Calculated properties

With r2SCAN+rVV10, we obtain for BaSrMg4Mn2Rh3Pd4 (Cm) a calculated bandgap energy of 0.00 eV. With HSE06, we obtain for rhombohedral Ca₃Cd(O₂)₄ (R3̄) a calculated bandgap energy of 4.81 eV. Calculations on rhombohedral SiC (R3̄m) with r2SCAN yield a calculated bandgap energy of 1.22 eV. When SiC (4H, P63mc) is measured, the band gap is 3.2 eV (300 K). Calculations on NbO-type MoN with r2SCAN yield a calculated bandgap energy of 0.00 eV. Experimentally, MoN (phase not stated) has a band gap of 0 eV (a metal, no gap). Calculations on cubic Mg₄Rh₇Ge₆ (Im3̄m) with PBEsol yield a calculated bandgap energy of 0.00 eV. With HSE06+D3, we obtain for hexagonal Pb₃CdI₈ (P6₃mc) a calculated bandgap energy of 3.02 eV. Calculations on monoclinic LiGeO₂F (C2/m) with r2SCAN+rVV10 yield a calculated bandgap energy of 3.31 eV. With r2SCANh, we obtain for orthorhombic Mg₃AsN (Imma) a calculated bandgap energy of 2.52 eV. With HSE06, we obtain for layered LiNbO₂ a calculated bandgap energy of 2.45 eV. With HSE06+D3, we obtain for tetragonal B₂SbAs (I4̄2d) a calculated bandgap energy of 1.48 eV. With HSEsol, we obtain for BaMg16Zn15Te32 (I-42m) a calculated bandgap energy of 2.39 eV. Calculations on orthorhombic Mg₂CdAs₂ (Ibca) with HSE06 yield a calculated bandgap energy of 1.42 eV. With HSE06, we obtain for monoclinic Pb₁₅NiS₃₂ (C2) a calculated bandgap energy of 0.80 eV. With HSE06, we obtain for W2Te3Se (Pmn21) a calculated bandgap energy of 0.00 eV. Calculations on CaZnSi₂O₆ clinopyroxene with HSE06 yield a calculated bandgap energy of 6.18 eV. Calculations on triclinic W₇PoO₂₄ (P1) with HSE06 yield a calculated bandgap energy of 1.80 eV. With an optimally tuned hybrid with spin-orbit coupling, we obtain for α-GaF₃ a calculated bandgap energy of 10.93 eV. Measurements on it find a band gap of 9.8 eV. Calculations on monoclinic CuGeO₃ (C2/m) with r2SCAN+U yield a calculated bandgap energy of 2.08 eV. Experimentally, CuGeO3 (Pmma) has an optical gap of 3.5 eV (roughly, at an unstated temperature, from the absorption edge). With HSE06, we obtain for tetragonal Li₂BaHfS₄ (I4̄2m) a calculated bandgap energy of 3.83 eV. Calculations on monoclinic K₂CuNbOTe₃ (P2₁/c) with HSE06 yield a calculated bandgap energy of 2.07 eV. With G0W0 with spin-orbit coupling, we obtain for rhombohedral Mg₂SnTe₂I₂ (R3̄m) a calculated bandgap energy of 1.42 eV. With HSE06, we obtain for monoclinic Y₂O₂(SO₄) (C2/c) a calculated bandgap energy of 6.97 eV. Calculations on orthorhombic Lu₂SnS₄ (Pnma) with HSE06 yield a calculated bandgap energy of 2.19 eV. With PBEsol, we obtain for trigonal CaMg₃Pt₂Ga₂ (P3m1) a calculated bandgap energy of 0.00 eV.